crystal & symmetry & system & theory & remark & calculated VBM–CBM gap [eV] & measured \\
\hline
ordered MoSe$_{1.25}$Te$_{0.75}$ & P3m1, #156 & +3.6% biaxial (0001) strain at constant perpendicular cell length & SCAN & doubtful: the gap is so narrow that the bands may be crossed or inverted & 0.08 & - \\
Al$_{7}$Ga$_{2}$P$_{3}$As$_{6}$ & Cm, #8 & uniaxial [100] strain of -4.5% & GLLB-SC & - & 1.66 & - \\
ZrWO5 & Pm & - & HSE06@PBE & - & 2.44 & - \\
HgZnPt$_{2}$F$_{12}$ & P$\bar{1}$, #2 & - & r²SCAN & - & 2.16 & - \\
GeHfO3 & Amm2 & - & HSE06@PBE & - & 3.58 & - \\
rocksalt InN & Fm$\bar{3}$m, #225 & - & r²SCAN & - & 0.43 & InN (wurtzite, P63mc): band gap = 0.7 eV (298 K, approximate) \\
thortveitite-type Sc$_{2}$Si$_{2}$O$_{7}$ & - & - & B3LYP & - & 6.50 & - \\
Fe$_{2}$Co$_{2}$PtNi$_{7}$ & Pmm2, #25 & - & GGA-PBE & - & 0.00 & - \\
rock-salt GaN & Fm-3m & - & HSE & - & 1.63 & GaN (hexagonal (C6v)): band gap = 3.5 eV (single crystal, direct) \\
TeO3 & R-3c & - & rSCAN & - & 1.48 & band gap = 3.25 eV (VF3-type rhombohedral (phase I, beta-TeO3), powder) \\
α-GeSe & Pnma & +1.5% uniaxial strain along [001] & HSE & - & 1.41 & unstrained GeSe (Pnma): band gap = 1.2 eV (optical) \\
ordered Hf$_{0.4}$Zr$_{0.6}$N & R$\bar{3}$m, #166 & uniaxial [010] strain of -0.5% & GGA-PBE & - & 0.00 & - \\